DFT (PBE) gives Ni (nickel) in #225 a density of states within about 0.4 eV of the Fermi level of 1.560 states/eV per atom, a spin polarisation near the Fermi level of -67.39 %, a largest spin moment on one atom of 0.618 μB, a Drude plasma energy (mean over directions) of 6.932 eV and a resistivity times mean free path, ρλ (mean over directions) of 4.181 10⁻¹⁶ Ω m². Experimentally, it has an ordered moment of 0.62 μB (for Ni, neutron scattering) and a plasma energy of 4.88 eV (Drude fit by eye to infrared optical constants). Experimentally, Ni (Fm-3m) has a product of resistivity and mean free path of 18.3 10⁻¹⁶ Ω m² (film, 295 K, by Fuchs' model, Fuchs-Sondheimer fit of resistivity against thickness).
DFT (r2SCAN) gives a Ge dopant on a Ga site (GeGa) in GaAlNAs in #156 (sublattice concentration 1/9) a density of states within about 0.4 eV of the Fermi level of 0.127 states/eV per atom.
DFT (PBEsol) predicts that TaNbSe₈ (tantalum niobium selenide) in #89 has a density of states within about 0.4 eV of the Fermi level of 0.269 states/eV per atom.
DFT (PBEsol) gives SnGe3 in P-4m2 a density of states within about 0.4 eV of the Fermi level of 0.092 states/eV per atom.
DFT (r2SCAN) gives a Ge dopant on a Si site (GeSi) in ZrSi₂ (zirconium disilicide) in #70 (sublattice concentration 1/24) a density of states within about 0.4 eV of the Fermi level of 0.324 states/eV per atom.
DFT (PBEsol) predicts that YCo₄Ni intermetallic in #65 (remark: doubtful) has a density of states within about 0.4 eV of the Fermi level of 1.288 states/eV per atom.
PW91 gives a neutral Bi vacancy defect (VBi) (site 1 of 2) in In₃SbBi₂ in #156 (24-atom simulation cell) a density of states within about 0.4 eV of the Fermi level of 0.279 states/eV per atom.
DFT (r2SCAN) gives ZrN (zirconium nitride) in #63 (-1.5% biaxial strain in the (11-20) plane) a density of states within about 0.4 eV of the Fermi level of 0.234 states/eV per atom.
PBE+D3 gives N substituting for C in Si2CGe in P63mc (1 in 8) a density of states within about 0.4 eV of the Fermi level of 0.198 states/eV per atom.
PBE+D3 predicts that a neutral Sn-on-Cd antisite in BaCdSnH2 in P3m1 (40-atom cell) has a density of states within about 0.4 eV of the Fermi level of 0.133 states/eV per atom.
r2SCAN+rVV10 gives a neutral Mg vacancy (site 1 of 2) in C14 Mg2Y in P63/mmc (36-atom cell) a density of states within about 0.4 eV of the Fermi level of 0.974 states/eV per atom.
DFT (PBEsol) predicts that a neutral H interstitial (Hᵢ) in WGeSi in #129 (24-atom simulation cell) has a density of states within about 0.4 eV of the Fermi level of 0.196 states/eV per atom.
DFT (PBEsol) predicts that a neutral O interstitial in α-Ti in P63/mmc (36-atom cell) has a density of states within about 0.4 eV of the Fermi level of 1.218 states/eV per atom.
DFT (PBEsol) predicts that Fe3Ni5 in P2/m has a density of states within about 0.4 eV of the Fermi level of 1.032 states/eV per atom, a spin polarisation near the Fermi level of -44.63 % and a largest spin moment on one atom of 2.526 μB.
DFT (LDA) gives MoRu₃Cu₂ intermetallic in #187 a density of states within about 0.4 eV of the Fermi level of 1.049 states/eV per atom.
r2SCAN+D3(BJ) predicts that Au in Fm-3m (remark: doubtful) has a density of states within about 0.4 eV of the Fermi level of 0.333 states/eV per atom.